4H-silicon carbide, (10-10) face, 8.0 Å film, hydrogen-capped
functional: GGA-PBE
computed band gap: 2.83 eV
experiment: bulk SiC (4H, P63mc): band gap = 3.26 eV (below 5 K)

MnS (Fm-3m), (110) surface, 6.8 Å film
functional: DFT-LDA
computed band gap: 0.00 eV

AsSbSe2Te (No. 160), sheet, 1 layer
functional: PBE+D3(BJ)
computed band gap: 0.81 eV

LaLuO3 (P3m1), (11-20) surface, 7.5 Å film
functional: HSE06@PBE
computed band gap: 4.35 eV
experiment: bulk LaLuO3 (perovskite, Pnma): optical gap = 5.6 eV

ZrN (zirconium mononitride) (No. 71)
functional: rSCAN
computed band gap: 0.00 eV
experiment: ZrN (Fm-3m): band gap = 0 eV (a metal, no gap)

AgMg2 (No. 139)
functional: PBE+D2
computed band gap: 0.00 eV

NiTe (nickel(II) telluride), (10-10) film, about 10 Å thick, with Se for the outermost Te
functional: GGA-PBEsol
computed band gap: 0.00 eV

Zr4SrBa3O12 (No. 6)
functional: PBEsol0
computed band gap: 5.53 eV

PtIr (No. 12), (1 0 0) face, 4.5 Å film
functional: rev-vdW-DF2
computed band gap: 0.00 eV

NiPtSi2 (No. 26), (0 1 0) face, 5.9 Å film
functional: optB88-vdW
computed band gap: 0.00 eV

Mn2SSe (No. 156), (11-20) face, 8.0 Å film
functional: GGA-PBEsol
remark: not the ground state
computed band gap: 0.00 eV

ZnMg2STe2 (No. 156), (11-20) face, 6.5 Å film
functional: HSE06@PBE
computed band gap: 2.84 eV